GaBa₂SbO₆ (Fm-3m) | DFT (LDA) | directionally averaged hole effective mass (harmonic mean): 0.938 m0 | Hill shear modulus: 108.6 GPa | Young's modulus (Voigt–Reuss–Hill average): 269.6 GPa | single-crystal elastic constant C11: 292.5 GPa | single-crystal elastic constant C12: 114.1 GPa
TiZr₂S₃Se₃ (R3) | r2SCAN+rVV10 | electron band mass: 0.66 m0
SnZnLi₂S₄ (I-42m) | DFT-PBEsol | V/N: 21 A^3/atom
SnZrHf₂Se₈ (P3m1) | PET-OMat-S+D3(BJ) (machine-learned potential) | min. optical phonon freq. at Γ (imag. as negative): 18.28 cm⁻¹
Ca₃SiO (Imma), -2% (001) biaxial strain | DFT-HSE06 | cell length a: 6.512 angstrom | b-axis lattice constant: 9.212 angstrom | c lattice constant: 6.735 angstrom | mass density: 2.701 g cm⁻³ | average nearest-neighbor distance: 2.482 angstrom | d_min(Ca–first shell): 2.319 angstrom [experiment: Ca3SiO (Imma): a = 6.67, b = 9.43, c = 6.67 Å (powder X-ray diffraction, on the paper's own axes)]
CsRbNa2Se2 (P4mm) | PET-MAD-S 1.6 (machine-learned potential) | Hill shear modulus: 10.50 GPa | Young's modulus (Voigt–Reuss–Hill average): 26.90 GPa | single-crystal elastic constant C11: 39.53 GPa | single-crystal elastic constant C12: 6.35 GPa | single-crystal elastic constant C13: 15.97 GPa | single-crystal elastic constant C33: 28.38 GPa
AlGa₃InP₅ (Imm2) | PET-OMat-S (machine-learned potential) | bulk modulus K: 73 GPa
Ru₄Ca₂Sr₂SiGe₃ (I4mm), +2.4% (001) biaxial strain | DFT-r2SCAN | cell length a: 6.277 angstrom | c lattice constant: 13.53 angstrom | mass density: 5.643 g cm⁻³ | average nearest-neighbor distance: 2.656 angstrom | d_min(Ca–first shell): 2.987 angstrom | longest Ca–X distance (X = first-shell neighbor): 3.558 angstrom
PdAgCo₈ (C2/m) | DFT-PBEsol | V/N: 12 A^3/atom
LiN₃ (R-3m) | DFT-PBEsol | V/N: 11 A^3/atom
Bi2Ge2O7 (C2/m), at 12 GPa | DFT-r2SCAN | calculated energy gap: 2.7 eV
CuLi₂KO₂ (I4/mmm) | DFT-PBEsol | heat of formation: -1.3 eV/atom
YLu3Sb2Te2 (Cm) | PET-OMAD-S (machine-learned potential) (remark: doubtful: this method may have relaxed the cell to another structure than the given one) | V/N: 28 A^3/atom
MgCdO2 (Pmmn), on the lattice of MgZnO2 | mBJ | calculated energy gap: 3.3 eV
TaNbRu3 (Cmcm) | DFT-HSE06 | V/N: 15 A^3/atom
Ga₂BaPo₄ (I422) | PET-MAD-S 1.6 (machine-learned potential) | bulk modulus K: 23 GPa
PdPt₂LaSi₂ (P-3m1) | DFT-HSE06 | DOS within ~0.2 eV of EF: 0.356 states/eV per atom
PbSnNb₁₀ (C2/m), uniaxial strain ∥ [100]: -1.5% | HSEsol | calculated energy gap: 0.0 eV
InSi₂ (R-3m) | DFT-PBEsol | min. optical phonon freq. at Γ (imag. as negative): 56.26 cm⁻¹ | basal-plane ρe-ph at 300 K: 25.82 μΩ·cm | c-axis ρe-ph at 300 K: 10.97 μΩ·cm | total EPC strength λ: 0.865 | electron mean free path λ (300 K): 7.463 nm
TiWN2 (P-6m2) | r2SCAN+SOC | heat of formation: -0.9 eV/atom
InAg₂ (Cm) | r2SCAN+D4 | DOS within ~0.2 eV of EF: 0.290 states/eV per atom
AlAuSe₂ (C2/m) | DFT-PBEsol | calculated energy gap: 1.0 eV
TaAsP (P4/nmm) | DFT-HSE06 | DOS within ~0.2 eV of EF: 0.309 states/eV per atom
YPd2Al (P63/mmc), at 9 GPa | HSE12 | calculated energy gap: 0.0 eV
ZnAgCuSiTe₄ (I-4) | DFT-HSE06 | calculated energy gap: 1.0 eV
Al4P3Sb (Amm2), -1.2% uniaxial strain along [100] | DFT-r2SCAN | longest P–X distance (X = first-shell neighbor): 2.452 angstrom | mean transverse normal strain: 0.288 %
GaAuZr₂ (Cmmm) | rev-vdW-DF2 | DOS within ~0.2 eV of EF: 0.807 states/eV per atom | avg. Fermi velocity vF: 4.411 10⁵ m/s
Al₄MgSr (P6/mmm), uniaxial strain ∥ [11-20]: +1% | DFT-HSE06 | V/N: 22 A^3/atom
RbCaH2F (P4/mmm), +1.6% uniaxial strain along [100], other dimensions held | DFT-PBEsol | static dielectric constant: 14
Ga₃AlCdZnO₈ (P-1) | DFT-HSE06 | heat of formation: -1.9 eV/atom
SrBa₂O₃ (P-3m1) | EV93 | electron band mass: 0.56 m0
Mo₃VZr₂N₆ (P312) | DFT (LDA) | V/N: 10 A^3/atom